First-principles data

Lu4Te2SeS (P2/m) by HSEsol => computed bandgap energy 0.0 eV
CrZnScO4 (Imma), neutral Zn-on-Sc antisite (ZnSc), calculated in a cell of 28 atoms by DFT (PBEsol) => computed widest band gap in the vicinity of the Fermi level 1.446 eV, computed energy gap between occupied and unoccupied states 0.000 eV
SnNi2Sr2Si3 (Cm) by SevenNet-0 (machine-learned potential) => volume 20 Å3/atom
WAu (Pm-3m), (110) surface, 18.1 Å film by optB88-vdW => work function φ 5.0 eV
(10-10)-oriented VCsI3 surface (P6_3/mmc), film thickness 6.9 Å by DFT (PBEsol) (remark: not the ground state) => maximum spin magnetic moment on a single atom 2.695 μB
GaAlS2I2 (Pc) by rev-vdW-DF2 (remark: doubtful: it includes the strain energy of another functional's geometry) => E_f -0.9 eV atom⁻¹
Sr3MgIn2 (P4/mmm), (110) surface, 5.7 Å film by r2SCAN+SOC => electronic DOS in a window of about ±0.2 eV centered on the Fermi energy 0.922 states/eV per atom
Zn2Pd5La2 (P4/mmm), neutral Zn-site vacancy (VZn), calculated in a cell of 36 atoms by SOGGA => electronic DOS in a window of about ±0.4 eV centered on the Fermi energy 0.444 states/eV per atom
Rh6Ca2B (Fm-3m), neutral B-site vacancy (VB), 36-atom supercell, referenced to the pure elements by DFT (PBEsol) => defect formation enthalpy ΔHf 2.7 eV
ZrCuGa (Imm2), neutral Cu-on-Zr antisite (site 2 of 2), 24-atom cell by MS-B86bl => electronic DOS in a window of about ±0.4 eV centered on the Fermi energy 0.583 states/eV per atom
ZnPd2Si2 (C2/m) by HSE06 hybrid DFT => electronic DOS in a window of about ±0.4 eV centered on the Fermi energy 0.252 states/eV per atom
(1 1 0)-oriented AgAuZr2 surface (P4mm), film thickness 9.8 Å by HSE06 hybrid DFT (remark: doubtful: it includes the strain energy of another functional's geometry) => surface formation energy 1.6 J/m²
Cu2Sr3BaAs2O2 (Pm) by DFT (PBEsol) => longitudinal sound speed in the polycrystalline material 4.407 km/s, transverse sound velocity vt of the polycrystalline aggregate 2.539 km/s, ΘD (elastic) 302.2 K
Zn4RhSc (F-43m), neutral B in an interstitial position (B_i), 24-atom supercell, referenced to the pure elements by DFT (PBEsol) => defect formation enthalpy ΔHf 2.7 eV
(1 1 0)-oriented GaPd2Mg surface (Fm-3m), film thickness 8.7 Å by DFT-LDA => electronic DOS in a window of about ±0.2 eV centered on the Fermi energy 0.427 states/eV per atom
AA-stacked graphite (C) by rev-vdW-DF2 => volume 9 Å3/atom; vs lab value: C (Fd-3m): volume = 5.67 Å³/atom (323 K, diffraction)